formula, symmetry, case, experiment, theory, remark, result
TaS2, -, "sheet, +2% biaxial strain in its plane", -, DFT-PBE, -, work function φ 5.98 eV
2H delafossite copper aluminum oxide, -, (0001) plane strained biaxially by +2.4%, unstrained CuAlO2 (P63/mmc): volume 9.99 Å³/atom (diffraction), PET-MAD-S 1.6 (machine-learned potential), -, atomic volume 10.3 Å^3/atom
Al4PN3, Cm, -, -, optB88-vdW, -, formation energy from the elements -1.25 eV per atom
Al2Cu, P4/mmm, -, Al2Cu (I4/mcm): volume 14.96 Å³/atom (diffraction), revPBE, -, atomic volume 16.8 Å^3/atom
Ti2CrSi6, "C222, no. 21", -, -, DFT-PBEsol, -, formation energy from the elements -0.57 eV per atom
Sn3GeSi2N8, "Pm, no. 6", -, -, HSE06@PBE, -, calculated minimum direct band gap 2.468 eV
potassium niobate, "Pm-3m, no. 221", sheared by +1.5% between the [001] and [110] axes, -, DFT-PBEsol, -, elastic strain energy 0.846 meV atom⁻¹; shear component of the stress tensor 1.418 GPa
double perovskite Ba2CaOsO6, -, -, volume 14.60 Å³/atom (diffraction), revPBE, -, atomic volume 15.4 Å^3/atom
ScInAl2N4, "I-4, no. 82", +1.2% uniaxial deformation along [001], -, DFT-HSE06, -, calculated minimum direct band gap 3.990 eV
In6AlP5As2, "R3m, no. 160", (0001) plane strained biaxially by +3%, -, PET-OMat-S (machine-learned potential), -, elastic strain energy 17.37 meV atom⁻¹; mean in-plane stress σ∥ (positive = tensile) 3.361 GPa
AuSbTe2, "P3m1, no. 156", -, -, DFT-PBEsol, -, formation energy from the elements 0.16 eV per atom
face-centered cubic silver, -, at a pressure of 9 GPa, Ag (Fm-3m) at ambient pressure: volume 17.06 Å³/atom (diffraction), DFT (LDA), -, atomic volume 15.1 Å^3/atom
Li2TaNbO6, "R3, no. 146", -, -, DFT-PBE, -, hole effective mass (harmonic mean over directions) 1.899 m_e
rubidium bromide, "Pm-3m, no. 221", -, RbBr (Fm-3m): volume 40.65 Å³/atom (diffraction), PBEsol+D3(BJ), -, atomic volume 31.6 Å^3/atom
Mn6InSn, "P-6m2, no. 187", -, -, DFT (LDA), not the ground state, calculated band gap 0.00 eV
Ca2TiPtO6, "C2/m, no. 12", -, -, MACE-MPA-0+D3(BJ) (machine-learned potential), -, atomic volume 11.3 Å^3/atom